Computed values

monoclinic ordered HfMo0.5W0.5O5 in #8; PBEsol; density: 6.994 g/cm³; average nearest-neighbor distance: 1.884 Å; a: 7.791 Å; unit-cell edge length b: 7.558 Å; c: 7.055 Å; conventional unit cell angle β: 114.4 deg
MoHfN$_{2}$ in P3, neutral Mo$_\text{Hf}$ center (6-fold site), 36-atom host supercell, chemical potentials taken from the elemental phases; PET-OMat-S (machine-learned potential); E$_{form}$: 3.16 eV
(11$\bar{2}$0) TiSiC$_{2}$ surface in P3m1, 9.7-Å-thick slab; r2SCAN; VBM depth below vacuum: 4.37 eV
Li4Cl3Br in R-3m; PET-OMat-S (machine-learned potential) (remark: without LO-TO splitting); maximum zone-center phonon frequency (no LO-TO splitting): 382 1/cm
ordered SnS$_{0.8}$Se$_{1.2}$ in P$\bar{3}$m1; PET-OMat-S+D3(BJ) (machine-learned potential); B$_{0}$: 31 GPa
ScIn3O6 in R3; AM05 (remark: doubtful: it includes the strain energy of another functional's geometry); formation energy per atom: -2.03 eV atom⁻¹
Hg$_{2}$Y$_{2}$Cs$_{2}$Se$_{5}$S in Amm2; MACE-MPA-0 (machine-learned potential); v$_{t}$ (polycrystal): 1.622 km/s; Debye temperature from elastic constants: 168.3 K
gallium monophosphide (GaP), (110) slab, 11.7-Å-thick slab; PBEsol; CBM depth below vacuum: 4.24 eV; vs lab value: electron affinity = 3.74 eV ((110) face, photoemission ionisation energy less the band gap)
PtNiCo$_{4}$Fe$_{6}$ in C2/m; PBE (remark: doubtful: it includes the strain energy of another functional's geometry); formation energy per atom: -0.02 eV atom⁻¹
(11$\bar{2}$0) wurtzite indium monoantimonide surface in P6$_{3}$mc, 6.9-Å-thick slab; LDA; VBM depth below vacuum: 5.01 eV; vs lab value: InSb (F-43m): ionisation energy = 4.8 eV (photoemission threshold)
β-trisilicon tetranitride in P6$_{3}$/m, neutral V$_\text{N}$ center (site 1 of 2), 42-site supercell, μ_Si at the Si-rich limit; PBE (remark: doubtful: it includes the strain energy of another functional's geometry); E$_{form}$: 3.62 eV
BiSbN$_{2}$F$_{2}$ in C2/c; PBE+D3(BJ); B$_{0}$: 67 GPa